Simulation summary

HInO2 (space group Pmn21)
functional: GGA-PBE
electron effective mass: 0.23 m_e

GaB3P4 (space group P-43m)
functional: GFN1-xTB (tight binding)
shear modulus (Hill average): 78.86 GPa
Young's modulus (Hill average): 195.1 GPa
elastic constant C11: 209.8 GPa
elastic constant C12: 80.55 GPa
elastic constant C44: 90.09 GPa

La2NiSnO6 (space group P2_1/c, monoclinic), +1% (001) biaxial strain
functional: r2SCANh
largest spin moment on one atom: 1.710 μB

6H-SiC (space group P6_3mc, hexagonal), relaxed from P63mc polymorph 1
functional: MEAM (force field)
volume: 10.4 Å³/atom
experiment: volume 10.36 Å³/atom (6-layer polytype, diffraction)

rock-salt NbC (space group Fm-3m, cubic), P = 3 GPa
functional: CHGNet 0.3.0 (machine-learned potential)
remark: without LO-TO splitting
highest zone-center phonon: 154 cm-1
experiment: NbC (Fm-3m) at ambient pressure: zone-centre TO phonon 17 THz (zone-centre optical mode, TO and LO not distinguished)

Mn (space group Im-3m, cubic)
functional: r²SCAN
density of states within about 0.2 eV of the Fermi level: 1.720 states/eV per atom
mean Fermi velocity: 3.892 10⁵ m/s

Rb2Cr2O7 (space group C2/c, monoclinic), +3% uniaxial deformation along [010]
functional: LDA
energy relative to the unstrained cell: 1.283 meV/atom
uniaxial stress, positive in tension: 1.011 GPa

ordered SnS0.5Se0.5 (space group R-3m, rhombohedral)
functional: LDA
volume: 24.4 Å³/atom